Measurements on V3Au (Pm-3m) find a volume of 15.57 Å³/atom (diffraction). PET-OMat-S (machine-learned potential) gives A15 V₃Au (Pm3̄n) a volume per atom of 14.5 A^3/atom.
When unstrained GaSe (R3m) is measured, the band gap is 2.0 eV. optB88-vdW gives γ-GaSe (R3m) ((0001) plane strained biaxially by +2%, remaining dimensions unchanged) a calculated VBM–CBM gap of 0.18 eV.
Experimentally, unstrained Cs3Sb (DO3, Fm-3m) has a band gap of 1.6 eV. DFT-PBE gives cubic Cs₃Sb (uniaxial ε_[110] = +2.4%, ε⊥ = 0) a calculated VBM–CBM gap of 0.85 eV.
DFT-r2SCAN gives magnesium iron selenide (MgFe₃Se₄) (P4̄m2) (spin-paired calculation) (remark: doubtful: it includes the strain energy of another functional's geometry) an energy relative to the ferromagnetically initialized state of 609.9 meV per Fe atom.
LAK gives BaPtSb (P-6m2) (remark: doubtful) an average Fermi velocity of 4.717 10⁵ m/s.
DFT-r2SCAN gives Sn2Ge3 (Cm) (+2.25% biaxial strain in the (001) plane) an a-axis length of 14.45 Å, a b of 4.368 Å, a unit-cell parameter c of 10.44 Å, a density of 5.334 g cm⁻³, an avg. NN distance rNN of 2.557 Å and a shortest Ge nearest-neighbour distance of 2.479 Å.
SevenNet-0 (machine-learned potential) predicts that strontium calcium titanium oxide (SrCaTi₂O₆) (P4/mmm) has a formation enthalpy of -3.15 eV per atom.
PBE+D3 gives SiSe₂ (Ibam) (uniaxial ε_[001] = -3.6%, ε⊥ = 0) an effective mass of electrons of 0.71 m_e.
rSCAN gives SnMoTe4 (P3m1) (remark: doubtful: it includes the strain energy of another functional's geometry) a formation enthalpy of -0.01 eV per atom.
EAM (force field) gives intermetallic Mo₅Ag (P2/m) (uniaxial strain ∥ [001]: -2%) a volume per atom of 16.0 A^3/atom.
PBE0 gives barium sulfide (BaS₂) (I4/mmm) a calculated smallest direct gap of 3.081 eV.
PBE+D3(BJ) gives scandium vanadium fluoride (ScVF₆) (P3̄1m) a formation enthalpy of -3.13 eV per atom.
SCAN predicts that Sn2Ga2Te5 (P-3m1) (on the lattice of Ge2Ga2Te5) has a calculated VBM–CBM gap of 0.00 eV.
PW91 predicts that Zn₃SSeTe (P3m1) has a K0 of 55 GPa.
PET-OMat-S (machine-learned potential) predicts that intermetallic WMo (P2₁/m) has a formation enthalpy of -0.01 eV per atom.
DFT-PBE gives copper gallium oxide (CuGaO₂) (P3m1) (at a pressure of 4 GPa) (remark: doubtful: the average over energy may be far from the value at the Fermi level itself, and can even change the other way) an electronic density of states near the Fermi level (within about 0.2 eV) of 0.414 states/eV per atom.